DFT results

With optB88-vdW, we obtain for ZrMoN (P4/nmm) (remark: doubtful: it includes the strain energy of another functional's geometry) a formation energy of -1.43 eV/atom.
Calculations on marcasite-type OsTe<sub>2</sub> with N12 yield a formation energy of -0.11 eV/atom.
Calculations on IrAlO<sub>4</sub> (Cmmm) with DFT (LDA) (remark: doubtful: it includes the strain energy of another functional's geometry) yield a formation energy of -2.07 eV/atom.
With rMS-RPBEl, we obtain for corundum-type Ga<sub>2</sub>O<sub>3</sub> (remark: doubtful: it includes the strain energy of another functional's geometry) a formation energy of -1.67 eV/atom. When Ga2O3 (C2/m) is measured, the formation enthalpy is -1080 kJ/mol, or -2.239 eV/atom (298 K).
With DFT-PBEsol, we obtain for ZrPt6Ag (P4/mmm) a formation energy of -0.55 eV/atom.
With DFT-r2SCAN, we obtain for La<sub>8</sub>Te<sub>3</sub>S<sub>9</sub> (C2) a formation energy of -2.27 eV/atom.
With DFT (LDA), we obtain for Li4ZrTiO6 (C2) (remark: doubtful: it includes the strain energy of another functional's geometry) a formation energy of -2.99 eV/atom.
With DFT-PBEsol, we obtain for Sc<sub>4</sub>BiSbS<sub>2</sub> (C2/c) a formation energy of -1.35 eV/atom.
Calculations on PtAl<sub>3</sub> (Pnma) with MACE-MPA-0 (machine-learned potential) yield a formation energy of -0.66 eV/atom.
With DFT-PBEsol, we obtain for La<sub>3</sub>Mo<sub>2</sub>WN<sub>6</sub> (C2/m) (remark: doubtful: it relaxed to a cell whose proportions differ from the given one's by over 8%) a formation energy of -1.15 eV/atom.
With OFR2, we obtain for Sc<sub>2</sub>W<sub>2</sub>C<sub>3</sub> (C2/m) (remark: doubtful: it includes the strain energy of another functional's geometry) a formation energy of -0.55 eV/atom.
Calculations on Au<sub>2</sub>CuAgGe<sub>8</sub>P<sub>8</sub> (P2) with PET-OMAD-S (machine-learned potential) yield a formation energy of 0.11 eV/atom.
Calculations on orthorhombic PtSi with PET-OMat-S (machine-learned potential) yield a formation energy of -0.67 eV/atom. Experiment gives PtSi (Pnma) a formation enthalpy of -120 kJ/mol, or -0.62 eV/atom (298.15 K).
With DFT-PBEsol, we obtain for La<sub>3</sub>AgAu (Cmcm) a formation energy of -0.38 eV/atom.
With OFR2, we obtain for α-Li2IrO3 (C2/m) (remark: doubtful: it includes the strain energy of another functional's geometry) a formation energy of -1.47 eV/atom.
With DFT-PBEsol, we obtain for Al3GaS4Se2 (Cm) a formation energy of -0.89 eV/atom.
Calculations on Ag12In2Sn (I4/m) with SCAN+rVV10 (remark: doubtful: it includes the strain energy of another functional's geometry) yield a formation energy of -0.02 eV/atom.
With PET-OMAD-S (machine-learned potential), we obtain for Sr<sub>3</sub>Tl<sub>6</sub>AsP<sub>5</sub> (Cm) a formation energy of -0.38 eV/atom.
With DFT-PBEsol, we obtain for Hf<sub>3</sub>O (R-3c) a formation energy of -1.47 eV/atom.
Calculations on YScNb<sub>3</sub>C<sub>4</sub> (Cm) with DFT-PBEsol yield a formation energy of -0.64 eV/atom.
Calculations on ZnSnO<sub>3</sub> (Pnma) with DFT-r2SCAN yield a formation energy of -1.73 eV/atom.
With SCAN, we obtain for MgAg2SiTe4 (I-42m) (remark: doubtful: it includes the strain energy of another functional's geometry) a formation energy of -0.28 eV/atom.
Calculations on SnGe3C (Cm) with PET-OMAD-S (machine-learned potential) yield a formation energy of 0.45 eV/atom.
Calculations on Ba<sub>2</sub>SrGe<sub>6</sub> (Immm) with GAM (remark: doubtful: it includes the strain energy of another functional's geometry) yield a formation energy of -0.17 eV/atom.